## AsClCu2 (space group P-6m2), at 8 GPa
PBE+D3(BJ) results
unit-cell parameter a: 3.987 Å
c: 14.96 Å
calculated density: 5.745 g/cm^3
average distance from each atom to its closest neighbor: 2.262 Å
shortest center-to-vertex distance in the Cu coordination polyhedron: 2.302 Å
maximum first-shell bond length around copper: 2.495 Å

## N6Ti5Zr (space group C2/m), +1% uniaxial strain along [100]
PBEsol results
unit-cell parameter a: 5.289 Å
b-axis lattice constant: 9.050 Å
c: 5.221 Å
calculated density: 5.850 g/cm^3
average distance from each atom to its closest neighbor: 2.094 Å
shortest center-to-vertex distance in the N coordination polyhedron: 2.066 Å

## Cu2Mg3O5 (space group I4/mmm)
SevenNet-l3i5 (machine-learned potential) results
enthalpy of formation: -1.80 eV/atom

## Cl2I2MnPb, 2D sheet, +4.8% biaxial strain in its plane
HSE03 results
net spin moment: 0.83 μB/atom

## ordered Al0.75In0.25N (space group Cmmm)
PET-OMat-S+D3(BJ) (machine-learned potential) results
atomic volume: 9.4 Å³/atom

## AgCuCl2 (space group R3m), at 6 GPa
PET-OMAD-S (machine-learned potential) results
atomic volume: 18.5 Å³/atom

## antifluorite Li2Te (space group Fm-3m), at 1 GPa
r2SCAN results
atomic volume: 22.1 Å³/atom
experiment: Li2Te (Fm-3m) at ambient pressure: volume 22.93 Å³/atom (diffraction)

## Sn6S3Se2Te (space group P4/mmm)
SevenNet-l3i5 (machine-learned potential) results
atomic volume: 27.1 Å³/atom

## Ga9Gd2Rh3 (space group Cmcm)
PBE+U results
enthalpy of formation: -0.69 eV/atom

## Ge2O8SnZr (space group Pmm2)
LDA results
remark: doubtful: it includes the strain energy of another functional's geometry
enthalpy of formation: -2.21 eV/atom

## cassiterite (O2Sn), +3% biaxial strain in the (001) plane, other dimensions held
PBE+D3 results
remark: without LO-TO splitting
highest optical phonon frequency at Γ: 639 cm⁻¹
experiment: unstrained O2Sn (rutile, P42/mnm): highest zone-centre phonon 776 cm⁻¹ (B2g Raman)

## ordered ScRuAs0.5P0.5 (space group P-6)
MACE-MPA-0 (machine-learned potential) results
enthalpy of formation: -1.03 eV/atom

## ordered Sn0.5GeSi1.5N4 (space group C2)
PBEsol results
Voigt–Reuss–Hill shear modulus: 101.5 GPa
Young's modulus E in the Hill approximation: 262.4 GPa
Voigt-Reuss-Hill Poisson ratio ν_VRH: 0.293
Vickers hardness HV from an empirical formula: 15.32 GPa
polycrystalline longitudinal sound velocity: 8.358 km s⁻¹

## Cr3Li2O8Se (space group R-3m)
PET-OMat-S (machine-learned potential) results
bulk modulus: 117 GPa

## HfO8SnTi2 (space group P2)
PBEsol results
remark: doubtful
harmonic average of the effective mass of holes over crystal directions: 2.628 m_0

## heazlewoodite-type Ni3Se2, -1.5% biaxial strain in the (0001) plane, other dimensions held
revPBE results
density of states within about 0.2 eV of the Fermi energy: 0.392 states/eV per atom

## ordered Sc0.6Al0.4N (space group Immm), -0.5% biaxial strain in the (001) plane
PET-OMat-S (machine-learned potential) results
energy difference ΔE with respect to the unstrained lattice: 0.799 meV/atom
mean in-plane stress (negative in compression): -2.459 GPa

## BMg2O6V (space group R3)
PET-MAD-S 1.6 (machine-learned potential) results
lowest optical phonon frequency at Γ (imaginary shown as negative): 211.7 cm⁻¹

## NiPt2RuSi4 (space group Pm)
r2SCAN results
spin polarization near the Fermi level: 5.37 %
largest on-site spin moment: 0.348 μ_B

## CSi5Sn2 (space group Cmm2)
LDA results
remark: doubtful: it includes the strain energy of another functional's geometry
enthalpy of formation: 0.35 eV/atom

## ordered Ga0.8Al0.2As (space group Cm), +2% uniaxial strain along [010]
GFN1-xTB (tight binding) results
atomic volume: 23.8 Å³/atom

## ordered GeS0.5Se0.5 (space group R-3m)
PBE results
lowest optical phonon frequency at Γ (imaginary shown as negative): -103.9 cm⁻¹

## ordered NiHf0.5Ti0.5O3 (space group R3), -1.6% biaxial strain in the (0001) plane
PBEsol results
net spin moment: 0.40 μB/atom

## t-O2Zr
WC results
bulk modulus: 204 GPa
experiment: O2Zr (phase not stated): bulk modulus 212 GPa

## NaS2Sn (space group Imma)
SevenNet-l3i5 (machine-learned potential) results
Voigt–Reuss–Hill shear modulus: 23.76 GPa
Young's modulus E in the Hill approximation: 60.42 GPa
largest normal-mode wavenumber at the simulation cell's Brillouin-zone center: 252.6 cm⁻¹
energy relative to the ordered R-3m structure: -24.37 meV/atom
Voigt-Reuss-Hill Poisson ratio ν_VRH: 0.272
polycrystalline longitudinal sound velocity: 4.458 km s⁻¹

## Mn2Se4Zn (space group Fd-3m), -1.5% biaxial strain in the (001) plane, other dimensions held
CHGNet 0.3.0 (machine-learned potential) results
energy difference ΔE with respect to the unstrained lattice: 3.524 meV/atom
mean in-plane stress (negative in compression): -1.922 GPa

## CdZnO2 (space group P3m1)
TPSS results
remark: doubtful: it includes the strain energy of another functional's geometry
ΔE relative to P-4m2: 17.67 meV/atom

## cubic double perovskite Ba2NbO6Y, +1% biaxial strain in the (111) plane
LDA results
remark: doubtful: the result may have an error that comes from the set-up or the analysis
electron effective mass: 0.65 m_0

## SnBiSbSe4 (space group R3m), -2% uniaxial strain along [0001]
r2SCAN results
density of states within about 0.2 eV of the Fermi energy: 0.339 states/eV per atom
energy difference ΔE with respect to the unstrained lattice: 0.624 meV/atom
σ (uniaxial, tension positive): -0.334 GPa

## Ga3P2N (space group Cc), -2.4% uniaxial strain along [010]
PBE results
unit-cell parameter a: 6.389 Å
b-axis lattice constant: 10.76 Å
c: 6.342 Å
calculated density: 4.609 g/cm^3
average distance from each atom to its closest neighbor: 2.114 Å
shortest center-to-vertex distance in the P coordination polyhedron: 2.334 Å

## Si3C (space group P3m1), at 4.5 GPa
PBEsol results
density of states within about 0.4 eV of the Fermi energy: 0.275 states/eV per atom

## PtNiTe2 (space group P-3m1), +0.75% uniaxial strain along [1-100]
PET-OMat-S (machine-learned potential) results
atomic volume: 20.4 Å³/atom